formula, symmetry, system, method, result, measured
BaCd₂P₂, P-3m1, -, PET-OMAD-S (machine-learned potential), bulk modulus 54 GPa, -
Al₂Ge, I4/mcm, -, GGA-PBEsol, density 3.864 g/cm³; mean distance to the nearest neighbour 2.712 Å; lattice constant a 5.415 Å; lattice constant c 7.422 Å; mean distance from the Al site to its 15 nearest neighbours 3.260 Å, -
B2 OsTi, Pm-3m, -, PET-OMAD-S (machine-learned potential), volume 14.3 Å³ per atom, volume = 14.47 Å³/atom (diffraction)
CaF₆Si, Fm-3m, -, r²SCAN, volume 15.3 Å³ per atom, -
CMgNi₃, Pm-3m, under biaxial strain of -1.2% in the (001) plane, PET-OMat-S (machine-learned potential), "energy relative to the unstrained cell 3.680 meV/atom; mean in-plane stress, positive in tension -4.586 GPa", -
L12 TiZn₃, Pm-3m, -, GGA-PBEsol, lowest optical phonon at the zone centre (negative if imaginary) 145.4 cm⁻¹; electron-phonon coupling constant λ 0.359; electrons' mean free path at 300 K 5.184 nm, -
C₂HfTa, P4/mmm, cell parameters taken from TaNbC₂, DFT-LDA, density of states within about 0.2 eV of the Fermi level 0.256 states/eV per atom; mean Fermi velocity 8.015 10⁵ m/s; shear modulus (Hill average) 259.4 GPa; Young's modulus (Hill average) 635.1 GPa; elastic constant C11 706.9 GPa; elastic constant C12 299.3 GPa, "unstrained C2HfTa (alloy, Fm-3m): Young's modulus = 549 GPa (95.7% dense)"
Sb₂Ti, I4/mcm, under biaxial strain of +1% in the (001) plane, GGA-PBEsol, volume 21.2 Å³ per atom, "unstrained Sb2Ti (I4/mcm): volume = 21.51 Å³/atom (293 K, diffraction)"